DFT results

PBE+D3(BJ) run on zinc germanium nitride (R3m) (remark: without LO-TO splitting) finished: highest Γ-point phonon frequency = 761 cm-1 [measured: ZnGeN2 (Pna21): highest zone-centre phonon 785.9 cm⁻¹ (single crystal, polarized micro-Raman)]
GGA-PBE run on Ga₃AsSb₂ (Imm2) (remark: without LO-TO splitting) finished: highest Γ-point phonon frequency = 239 cm-1
PET-MAD-S 1.6 (machine-learned potential) run on ScHfN₂F (P6̄m2) (remark: without LO-TO splitting) finished: highest Γ-point phonon frequency = 785 cm-1
PBE+D3(BJ) run on WMo3S8 (P-6m2), +2% biaxial strain in the (0001) plane (remark: without LO-TO splitting) finished: highest Γ-point phonon frequency = 459 cm-1
DFT-LDA run on MoRu (P4/mmm) (remark: without LO-TO splitting) finished: highest Γ-point phonon frequency = 217 cm-1
Stillinger-Weber (force field) run on Cd5S3Se2 (R3m), +2% biaxial strain in the (0001) plane, other dimensions held (remark: without LO-TO splitting) finished: highest Γ-point phonon frequency = 358 cm-1
optB88-vdW run on NiAs-type PtSn (P6₃/mmc) (remark: without LO-TO splitting) finished: highest Γ-point phonon frequency = 171 cm-1
GGA-PBEsol run on ferroelectric orthorhombic zirconia (remark: without LO-TO splitting) finished: highest Γ-point phonon frequency = 712 cm-1 [measured: ZrO2 (monoclinic, P21/c): highest zone-centre phonon 757 cm⁻¹ (highest Raman-active mode, Raman spectroscopy)]
GGA-PBE run on NaNCO (R3m), ε_[0001] = +0.8%, uniaxial (remark: without LO-TO splitting) finished: highest Γ-point phonon frequency = 2242 cm-1
MACE-MPA-0 (machine-learned potential) run on NbMoCo₂Si₂ (Pmn2₁) (remark: without LO-TO splitting) finished: highest Γ-point phonon frequency = 403 cm-1
GGA-PBE run on magnesium sulfide (P6₃mc) (remark: without LO-TO splitting) finished: highest Γ-point phonon frequency = 405 cm-1 [measured: MgS (Fm-3m): highest zone-centre phonon 240 cm⁻¹ (infrared spectroscopy)]
r²SCAN run on cubic perovskite lead metastannate (remark: without LO-TO splitting) finished: highest Γ-point phonon frequency = 684 cm-1
MACE-MPA-0 (machine-learned potential) run on Pd₅CoSi₂Ge (Pm) (remark: without LO-TO splitting) finished: highest Γ-point phonon frequency = 361 cm-1
DFT-LDA run on SnGe₃SSe₃ (Pm) (remark: without LO-TO splitting) finished: highest Γ-point phonon frequency = 293 cm-1
PBE+D3(BJ) run on InGa₂As₃ (I4̄m2), under biaxial strain of +1.2% in the (001) plane (remark: without LO-TO splitting) finished: highest Γ-point phonon frequency = 247 cm-1
PW91 run on rock-salt scandium nitride, under +2.25% shear between [110] and [001] (remark: without LO-TO splitting) finished: highest Γ-point phonon frequency = 292 cm-1 [measured: ScN (Fm-3m): highest zone-centre phonon 340.7 cm⁻¹ (film, spectroscopic ellipsometry)]
r²SCAN run on rock-salt LiCl (Fm-3m), +2% biaxial strain in the (001) plane (remark: without LO-TO splitting) finished: highest Γ-point phonon frequency = 230 cm-1 [measured: LiCl (Fm-3m): highest zone-centre phonon 201 cm⁻¹ (film, far-infrared transmission)]
DFT-LDA run on TiSnSe4 (P3m1), +1.5% uniaxial strain along [0001] (remark: without LO-TO splitting) finished: highest Γ-point phonon frequency = 275 cm-1
rigid-ion Morse (force field) run on GeSi3O8 (Immm) (remark: without LO-TO splitting) finished: highest Γ-point phonon frequency = 1035 cm-1
MACE-MPA-0 (machine-learned potential) run on θ-alumina (C2/m), under +1.12% shear between [001] and [010] (remark: without LO-TO splitting) finished: highest Γ-point phonon frequency = 795 cm-1 [measured: unstrained Al2O3 (corundum, R-3c): highest zone-centre phonon 751 cm⁻¹ (ceramic, Raman backscattering)]
MACE-MPA-0 (machine-learned potential) run on Cd4STe3 (Pm) (remark: without LO-TO splitting) finished: highest Γ-point phonon frequency = 219 cm-1
DFT-LDA run on AsSbSTe₂, 2D slab (remark: without LO-TO splitting) finished: highest Γ-point phonon frequency = 253 cm-1
PET-OMAD-S (machine-learned potential) run on Sb₄Se₃Te₃ (C2) (remark: without LO-TO splitting) finished: highest Γ-point phonon frequency = 183 cm-1
GGA-PBE run on Zn₂SSe (P3m1), ε_[112̄0] = +1%, uniaxial (remark: without LO-TO splitting) finished: highest Γ-point phonon frequency = 284 cm-1
SevenNet-0+D3(BJ) (machine-learned potential) run on BiSbSeTe2 (P21/m), +2.4% biaxial strain in the (010) plane (remark: without LO-TO splitting) finished: highest Γ-point phonon frequency = 166 cm-1
GFN1-xTB (tight binding) run on Ga₄AlP₅ (I4̄m2) (remark: without LO-TO splitting) finished: highest Γ-point phonon frequency = 395 cm-1
PET-OMAD-S (machine-learned potential) run on Ga₅Al₃N₃As₅ (P3m1) (remark: without LO-TO splitting) finished: highest Γ-point phonon frequency = 703 cm-1
GGA-PBEsol run on Mg₂ZnO₃ (I4/mmm), ε_[100] = +0.8%, uniaxial (remark: without LO-TO splitting) finished: highest Γ-point phonon frequency = 559 cm-1
GGA-PBE run on YSc₂N₃ (P3̄m1) (remark: without LO-TO splitting) finished: highest Γ-point phonon frequency = 604 cm-1
GGA-PBE run on SnPbSi (Cm) (remark: without LO-TO splitting) finished: highest Γ-point phonon frequency = 303 cm-1
rVV10 run on Sc₂Ge₂Te₅ (P3̄m1), under biaxial strain of -1% in the (0001) plane (remark: without LO-TO splitting) finished: highest Γ-point phonon frequency = 233 cm-1
GGA-PBEsol run on ScGaAl2N4 (Pm), +1.5% uniaxial strain along [010] (remark: without LO-TO splitting) finished: highest Γ-point phonon frequency = 734 cm-1